Calculations on NaCl$_{2}$F in P4/mmm, no. 123 with PET-MAD-S 1.6+D3(BJ) (machine-learned potential) yield a heat of formation of -1.5 eV per atom.

Calculations on K$_{2}$NaIrH$_{6}$ in Fm$\bar{3}$m, no. 225 with LDA yield a heat of formation of -0.5 eV per atom.

Calculations on RbBiS2 in R3m with vdW-DF2 yield a heat of formation of -0.9 eV per atom.

Calculations on Sc$_{2}$RhNi in P4/mmm, no. 123 with RPA@r2SCAN (remark: doubtful: it includes the strain energy of another functional's geometry) yield a heat of formation of -0.7 eV per atom.

With PBEsol, we obtain for Li6InSn in P-6m2 a heat of formation of -0.3 eV per atom.

With r2SCAN, we obtain for BaAgBiTe$_{3}$ in P2$_{1}$/m, no. 11 a heat of formation of -0.8 eV per atom.

With BLYP, we obtain for NaGaH2 in Cmcm (remark: doubtful: it includes the strain energy of another functional's geometry) a heat of formation of -0.2 eV per atom.

Calculations on SrCuPb in P6$_{3}$/mmc, no. 194 with HSE06 (remark: doubtful: it relaxed to a cell whose proportions differ from the given one's by over 8%) yield a heat of formation of -0.3 eV per atom.

With HSE06, we obtain for NbIrAgAl in F$\bar{4}$3m, no. 216 a heat of formation of -0.4 eV per atom.

Calculations on SC16 GaAs in Pa-3 with MS-PBEl (remark: doubtful: it includes the strain energy of another functional's geometry) yield a heat of formation of -0.2 eV per atom. Measurements on GaAs (F-43m) find a formation enthalpy of -71 kJ/mol (298 K).

With MACE-MPA-0 (machine-learned potential), we obtain for Sn$_{5}$ZnS$_{3}$Se$_{3}$ in R3, no. 146 a heat of formation of -0.3 eV per atom.

Calculations on Mg$_{6}$HgS$_{6}$Se in R3m, no. 160 with r2SCAN yield a heat of formation of -1.4 eV per atom.

Calculations on YScHf$_{2}$Ag$_{2}$ in P$\bar{1}$, no. 2 with MS-PBEl (remark: doubtful: it includes the strain energy of another functional's geometry) yield a heat of formation of -0.2 eV per atom.

Calculations on Mo$_{2}$VSi$_{3}$ in Amm2, no. 38 with RPA@r2SCAN yield a heat of formation of -0.2 eV per atom.

With optB88-vdW, we obtain for Ba$_{2}$CuZnGe$_{2}$ in P$\bar{6}$m2, no. 187 a heat of formation of -0.5 eV per atom.

With r2SCAN+D3(BJ), we obtain for AlScGe$_{2}$O$_{7}$ in C2, no. 5 (remark: doubtful: it includes the strain energy of another functional's geometry) a heat of formation of -2.6 eV per atom.

Calculations on Ca2Cu2Ge2C in C2/m with PBEsol yield a heat of formation of -0.1 eV per atom.

With PBEsol, we obtain for VMoC in P31m, no. 157 a heat of formation of -0.4 eV per atom.

Calculations on TiMoN in Pmn21 with LDA (remark: doubtful: it includes the strain energy of another functional's geometry) yield a heat of formation of -1.2 eV per atom.

With r2SCAN, we obtain for ordered In$_{0.6}$Ga$_{0.2}$Al$_{0.2}$P in Cm, no. 8 a heat of formation of -0.5 eV per atom.

Calculations on tetragonal YC$_{2}$ with HSE06 yield a heat of formation of -0.3 eV per atom. Measurements on YC2 (I4/mmm) find a formation enthalpy of -105 kJ/mol, or -0.3628 eV/atom (298 K, solid-state galvanic cell).

Calculations on ordered Hf$_{0.25}$Zr$_{0.5}$Ti$_{0.25}$O$_{2}$ in Cmmm, no. 65 with LDA yield a heat of formation of -3.7 eV per atom.

With SCAN, we obtain for sulvanite-type Cu3VTe4 in P-43m (remark: doubtful: it includes the strain energy of another functional's geometry) a heat of formation of -0.3 eV per atom.

With PBEsol+D3(BJ), we obtain for InSbSeTe2 in C2/m (remark: doubtful: it includes the strain energy of another functional's geometry) a heat of formation of -0.2 eV per atom.

Calculations on YAgAs in P-6m2 with LDA yield a heat of formation of -0.8 eV per atom.

Calculations on ordered Al$_{2}$As$_{0.5}$Sb$_{0.5}$Bi in P2/m, no. 10 with r2SCAN yield a heat of formation of 0.1 eV per atom.

Calculations on BaCaPdGa in R3m, no. 160 with r2SCAN+SOC yield a heat of formation of -0.6 eV per atom.

Calculations on Heusler TiNi$_{2}$In with AM05 yield a heat of formation of -0.4 eV per atom. In the lab, it shows a formation enthalpy of -114 kJ/mol (by high-temperature direct reaction calorimetry).

With r2SCAN, we obtain for Pt$_{2}$Au in I4/mmm, no. 139 a heat of formation of 0.0 eV per atom.

Calculations on NbPd$_{6}$Sn in P4/mmm, no. 123 with optB88-vdW yield a heat of formation of -0.4 eV per atom.

Calculations on PbSi$_{3}$CGe$_{3}$ in Amm2, no. 38 with LDA (remark: doubtful: it includes the strain energy of another functional's geometry) yield a heat of formation of 0.4 eV per atom.

With r2SCAN, we obtain for ZnTl$_{2}$SnP$_{4}$ in I$\bar{4}$2m, no. 121 a heat of formation of -0.1 eV per atom.